Calculated properties

14H-SiC (space group P3m1) was studied in HSE06@PBE, where its computed band gap equals 2.74 eV. Experiment gives SiC (4H, P63mc) a band gap of 3.28 eV (300 K).

Within PBE, ordered Ge0.5Si0.5O2 (space group C2221) is found to have a lattice constant a of 7.180 Å, a lattice constant b of 7.189 Å, a lattice constant c of 7.113 Å, a density of 2.979 g/cm³ and a mean distance to the nearest neighbour of 1.655 Å.

CuK2Cl4 (space group P4/mmm) was studied in r2SCAN (remark: not the ground state; doubtful), where its mean electron effective mass equals 1.60 electron masses.

Zr2AlKO6 (space group Fm-3m) was studied in PBEsol, where its density of states within about 0.2 eV of the Fermi level equals 0.490 states/eV per atom and its energy relative to the Amm2 structure equals 562.6 meV/atom.

Nb2TaHfC4 (space group Cmmm) (at 4.5 gigapascals) was studied in MACE-MPA-0 (machine-learned potential), where its volume equals 11.4 Å³ per atom.

Within PBEsol, NaSbTe2 (space group R-3m) ([0001] axis strained uniaxially by +1.2%) (remark: doubtful) is found to have a hole mass (harmonic mean over directions) of 0.468 m_e.

Within PBEsol, Ti3Sr2BaO9 (space group P-3m1) (remark: without LO-TO splitting) is found to have a highest zone-center phonon frequency of 796 cm⁻¹.

Within PET-MAD-S 1.6 (machine-learned potential), ordered AlSb0.25P0.25As0.5 (space group Pm) (under uniaxial strain of +1.5% in the [001] direction, other dimensions fixed) (remark: without LO-TO splitting) is found to have a highest zone-center phonon frequency of 386 cm⁻¹.

Cr3LiO8 (space group Pnnm) (magnetic ordering: ferromagnetic) was studied in AM05, where its largest spin moment on one atom equals 2.568 μB.

AlBNP (space group R3m) was studied in PBEsol, where its formation energy equals -0.38 eV per atom.

Within LDA, germanium carbide (GeC) (space group P3m1) ((0001)-plane biaxial strain: -4.5%) is found to have a computed smallest direct gap of 3.237 eV.

Within r2SCAN, TiZrCN (space group P4/mmm) is found to have a density of states within about 0.2 eV of the Fermi level of 0.290 states/eV per atom, a mean Fermi velocity of 6.840 10⁵ m/s, a shear modulus (Hill average) of 188.2 GPa, a Young's modulus (Hill average) of 454.9 GPa, an elastic constant C11 of 527.4 GPa and an elastic constant C12 of 166.0 GPa. In experiments on TiZrCN (alloy, Fm-3m), the Young's modulus is 430 GPa (sound velocity).